Computed values

crystal	symmetry	case	theory	calculated bandgap [eV]	observed
rhombohedral double perovskite BiBa2SbO6	-	(10-10) in-plane biaxial strain of +1.6%	HSE06@PBE	2.9	-
Bi2Sb4Te9	No. 164	(0001) in-plane biaxial strain of -1.5%	hybrid DFT (HSE06)	0.6	-
ordered Zr0.5Ti0.5SSe	No. 6	(100) in-plane biaxial strain of +2.4%	DFT (PBEsol)	0.0	-
AlIn2YO6	No. 146	+1.6% [0001] uniaxial strain, lateral dimensions fixed	HSE06@PBE	3.8	-
ordered RbSn0.5Ge0.5I3	No. 123	-	PBEsol+D3	0.0	-
WTe2	-	sheet	RPBE	1.0	-
LaI3	P63/m	-	PBE0	3.8	LaI3 (Cmcm): band gap = 3.3 eV
B3Al2Sb5	No. 5	-	PBE+D3(BJ)	0.7	-
Zn6S3SeTe2	No. 156	(0001)-plane biaxial strain: +1.6%, cell clamped out of plane	HSE06@PBE	1.2	-
PdNi	P-3m1	-2% biaxial strain in the (0001) plane	DFT (PBEsol)	0.0	-
Ge2Sc2STe4	Cm	-	PW91	0.6	-
HfVTi2O8	Cmmm	on the lattice of HfNbTi2O8	TPSS	0.0	-